We ran SG4 on wurtzite AlAs [P63mc, #186] (-1.2% uniaxial strain along [0001]) and found that its calculated band gap is 1.55 eV. As measured, unstrained AlAs (F-43m) has a band gap of 2.16 eV.
We ran CAM-B3LYP on BaTa2As2O11 [R-3m] and found that its calculated smallest direct gap is 7.599 eV.
We ran vdW-DF-cx on FeCu3 [P4/mmm, #123] (remark: doubtful: it includes the strain energy of another functional's geometry) and found that its formation energy is 0.21 eV per atom.
When NaSnIrH6 [P3m1] is calculated with PET-MAD-S 1.6 (machine-learned potential) (remark: without LO-TO splitting), the highest zone-center phonon frequency is 2119 cm⁻¹.
When ordered HfS0.5Se1.5 [C2/m, #12] is calculated with PET-MAD-S 1.6+D3(BJ) (machine-learned potential), the lowest optical phonon at the zone centre (negative if imaginary) is 43.69 cm⁻¹.
When Ca3V2O8 [C2/m, #12] is calculated with r²SCAN+D3(BJ), the volume is 12.7 Å³ per atom.
We ran r²SCAN+D3(BJ) on ZrMo3S6Te2 [P3m1, #156] and found that its formation energy is -0.95 eV per atom.
When RbTlBa2Br6 [R3, #146] is calculated with PBEsol, the formation energy is -1.94 eV per atom.
We ran PBEsol on Rb2MnCl4 [I4/mmm, #139] and found that its largest spin moment on one atom is 4.328 μB. In the lab, it shows an ordered moment of 4.4 μB (tetragonal, for Mn, 4.2 K).
When TaSn3Se8 [P2/m, #10] is calculated with HSE06+D3(BJ), the formation energy is -0.52 eV per atom.
We ran optPBE-vdW on Cd4S2SeTe [C2/m, #12] and found that its calculated band gap is 0.00 eV.
We ran r2SCAN on CaPtAs2O8 [C2/m, #12] (+2% biaxial strain in the (001) plane) and found that its static dielectric constant is 11.2.
When Ga5AlP4As2 [P3m1, #156] (+1% uniaxial strain along [11-20]) is calculated with HSE06 (remark: without LO-TO splitting), the highest zone-center phonon frequency is 478 cm⁻¹.
When SbInSe2 [Cm, #8] is calculated with r2SCAN, the hole mass (harmonic mean over directions) is 0.262 m_e.
We ran LDA on SrSn3S4 [R-3m, #166] (remark: without LO-TO splitting) and found that its highest zone-center phonon frequency is 258 cm⁻¹.
When LaRhF6 [R-3, #148] is calculated with N12 (remark: doubtful), the mean electron effective mass is 2.86 electron masses.
We ran PET-OMAD-S (machine-learned potential) on Mg6IrAg2 [P-3m1, #164] and found that its volume is 18.1 Å³ per atom.
We ran HSE06 on SrPb5Te6 [C2/m] and found that its lattice constant a is 8.029 Å, its lattice constant b is 13.90 Å, its lattice constant c is 8.026 Å, its density is 7.427 g/cm³, its mean distance to the nearest neighbour is 3.254 Å and its β of the conventional cell is 109.5 °.
We ran r2SCAN on Y2RuP [Amm2, #38] and found that its volume is 20.9 Å³ per atom.
When Hf2GeAs3 [P-4m2, #115] is calculated with vdW-DF3-opt1 (remark: doubtful), the density of states within about 0.4 eV of the Fermi level is 0.356 states/eV per atom.
We ran WC on Fe3Ge [Fm-3m, #225] (+2.4% uniaxial strain along [111], other dimensions held) and found that its calculated band gap is 0.00 eV.
We ran PET-OMat-S (machine-learned potential) on La2Cu [P-3m1, #164] and found that its formation energy is 0.04 eV per atom.
We ran LDA on PtSi [Pm-3m, #221] and found that its calculated band gap is 0.00 eV. When PtSi (phase not stated) is measured, the band gap is 0 eV (metallic, no gap).
We ran r²SCAN+rVV10 on ZrTi2S2Se4 [C2, #5] and found that its volume is 22.5 Å³ per atom.